DFT results

r²SCAN predicts that the (111) surface plane of TlLa3O6 (Ia-3, #206) has an E_vac − E_VBM (semilocal DFT) of 5.20 eV and an electron affinity χ from a semilocal functional of 3.75 eV.

r2SCAN+rVV10 predicts that the (010) surface of BiTaO4 (Pbcn) has an E_vac − E_VBM (semilocal DFT) of 5.99 eV and an electron affinity χ from a semilocal functional of 2.69 eV.

r2SCAN+rVV10 predicts that the (100) surface plane of TlSnBr2F (Imm2, #44) has an E_vac − E_VBM (semilocal DFT) of 6.08 eV and an electron affinity χ from a semilocal functional of 2.89 eV.

r2SCAN+rVV10 predicts that the (100) surface plane of double perovskite Ba2ScTaO6 (atoms: as cut, against: Si) (remark: from the mean of two faces 2.2 eV apart) has an E_vac − E_VBM (semilocal DFT) of 4.72 eV, an electron affinity χ from a semilocal functional of 1.08 eV, an Ec − Ec(Si) at the semilocal DFT level of 3.50 eV, a semilocal valence band offset Ev(Si) − Ev(material) of -0.59 eV and a minimum band offset relative to Si (semilocal DFT) of -0.59 eV.

r2SCAN+rVV10 gives the (100) surface of Mg2GeO4 (Fd-3m) (atoms: as cut) an E_vac − E_VBM (semilocal DFT) of 7.52 eV and an electron affinity χ from a semilocal functional of 3.39 eV.

r2SCAN+D3 predicts that the (110) surface plane of zincblende ZnS (F-43m, #216) has an E_vac − E_VBM (semilocal DFT) of 6.30 eV and an electron affinity χ from a semilocal functional of 3.53 eV. Measurements on the (110) surface of ZnS (F-43m) find an ionisation energy of 7.5 eV ((110) face, photoemission) and an electron affinity of 3.8 eV ((110) face, photoemission ionisation energy minus band gap).

r2SCAN+rVV10 gives the (110) surface plane of Rb2HgSe2 (Pbam, #55) (atoms: as cut) an E_vac − E_VBM (semilocal DFT) of 3.69 eV and an electron affinity χ from a semilocal functional of 1.57 eV.

r2SCAN+rVV10 gives the (100) surface plane of CuAu-ordered Ga0.5Al0.5As an E_vac − E_VBM (semilocal DFT) of 5.37 eV and an electron affinity χ from a semilocal functional of 3.82 eV.

r²SCAN predicts that the (010) surface plane of BeAl2SiN4 (Pc, #7) has an E_vac − E_VBM (semilocal DFT) of 6.22 eV and an electron affinity χ from a semilocal functional of 0.47 eV.

r2SCAN+D3 gives the (010) surface of ZnAlON (Pmc21) (remark: about 0.5 eV less on a face of like energy) an E_vac − E_VBM (semilocal DFT) of 6.18 eV and an electron affinity χ from a semilocal functional of 3.65 eV.

r2SCAN+rVV10 predicts that the (010) surface plane of YAl3N4 (Cm, #8) (atoms: as cut) has an E_vac − E_VBM (semilocal DFT) of 4.76 eV and an electron affinity χ from a semilocal functional of 1.80 eV.

r²SCAN gives the (100) surface plane of CaNb2O6 (Pmma, #51) an E_vac − E_VBM (semilocal DFT) of 5.97 eV and an electron affinity χ from a semilocal functional of 3.26 eV.

r2SCAN+U predicts that the (001) surface plane of CaVP2O7 (P-1, #2) has an E_vac − E_VBM (semilocal DFT) of 4.80 eV and an electron affinity χ from a semilocal functional of 1.49 eV.

r2SCAN+rVV10 gives the (001) surface plane of Ca3MoO6 (P2_1/c, #14) (against: water) (remark: from the mean of two faces 0.9 eV apart; about 0.9 eV more on a face of like energy) an E_vac − E_VBM (semilocal DFT) of 5.77 eV and an electron affinity χ from a semilocal functional of 2.99 eV.

r2SCAN+rVV10 predicts that the (130) surface of Cu2MgGeTe3S (Cm) (against: water) has an E_vac − E_VBM (semilocal DFT) of 4.93 eV and an electron affinity χ from a semilocal functional of 4.30 eV.

r²SCAN gives the (110) surface plane of HfSi2O6 (C2/c, #15) (remark: about 1.2 eV more on a face of like energy) an E_vac − E_VBM (semilocal DFT) of 7.48 eV and an electron affinity χ from a semilocal functional of 1.26 eV.

r2SCAN+rVV10 predicts that the (10-10) surface plane of Sc2MoO6 (P321, #150) (against: water) (remark: a learned potential puts a cut that couldn't be used 0.10 J/m² lower) has an E_vac − E_VBM (semilocal DFT) of 8.41 eV and an electron affinity χ from a semilocal functional of 5.73 eV.

r2SCAN+rVV10 predicts that the (010) surface plane of MgSbO2Cl (P2_1/m, #11) (atoms: as cut) has an E_vac − E_VBM (semilocal DFT) of 5.42 eV and an electron affinity χ from a semilocal functional of 1.78 eV.

r²SCAN gives the (100) surface plane of InAlO3 (C2/m, #12) (against: SiC) an E_vac − E_VBM (semilocal DFT) of 6.80 eV and an electron affinity χ from a semilocal functional of 3.53 eV.

r2SCAN+rVV10 predicts that the (100) surface plane of orthorhombic GeS (Pnma, #62) has an E_vac − E_VBM (semilocal DFT) of 4.97 eV and an electron affinity χ from a semilocal functional of 3.68 eV. Measurements on GeS (Pnma) find an electron affinity of 4.11 eV (photoemission ionisation energy minus band gap). Measurements on GeS (orthorhombic (GeS-type, Pnma)) find an ionisation energy of 5.7 eV (photoemission).

r2SCAN+rVV10 gives the (100) surface plane of LuOI (P4/nmm, #129) an E_vac − E_VBM (semilocal DFT) of 5.64 eV and an electron affinity χ from a semilocal functional of 2.00 eV.